TlHP2O7 (P21/c): calculated and measured properties

### Volume
| source | value | notes |
|---|---|---|
| DFT-r2SCAN | 12.92 Å³/atom | calculated |
| r2SCAN+rVV10 | 12.65 Å³/atom | calculated |
| experiment | 12.65 Å³/atom | 295 K, diffraction |